First-principles data

At the DFT-LDA level, diopside (calcium magnesium disilicate) shows a density of 3.380 g/cm³, a mean distance to the nearest neighbour of 1.725 Å, a lattice constant a of 9.674 Å, a lattice constant b of 8.769 Å, a lattice constant c of 5.211 Å and a β of the conventional cell of 105.7 °. In experiments on CaMgSi2O6 (C2/c), the density is 3.3 g/cm³ (diopside, monoclinic) and a = 9.743, b = 8.923, c = 5.251 Å (on the paper's own axes). According to HSE06@PBE, Sr<sub>3</sub>P<sub>4</sub> (Fdd2) has a calculated band gap of 1.50 eV. According to rev-vdW-DF2, Sn<sub>2</sub>ZrTiO<sub>6</sub> (Pmm2) (uniaxial [010] strain of +3%) (remark: doubtful) has a hole mass (harmonic mean over directions) of 0.515 m_e. According to HSE06@PBE, a 2D slab of BiInSe<sub>3</sub> (ε<sub>biax</sub> = +1.6% in plane) (remark: doubtful) has an electron affinity of 5.01 eV. According to DFT (r2SCAN), GeSiC<sub>2</sub> (P3m1) has a lowest optical phonon at the zone centre (negative if imaginary) of 214.0 cm⁻¹, a mean electronic relative permittivity of 7.054, a long-wavelength refractive index (mean over directions) of 2.656 and a birefringence (extraordinary less ordinary index) of 0.079. At the DFT (PBEsol) level, MgIr<sub>2</sub>O<sub>4</sub> (Fd-3m) (+3% (001) biaxial strain) (remark: without LO-TO splitting) shows a top optical phonon of 551 cm⁻¹. According to DFT (PBEsol), TiNbSi<sub>2</sub> (Immm) has a transverse speed of sound in a polycrystal of 3.563 km/s and an elastic Debye temperature of 482.4 K. At the DFT (PBE) level, SrLuAl<sub>4</sub>Ge<sub>4</sub> (P2/m) ((001) biaxial strain, ε<sub>∥</sub> = +2.4%, ε<sub>⊥</sub> = 0) (remark: doubtful) shows an energy relative to the unstrained cell of 10.90 meV/atom.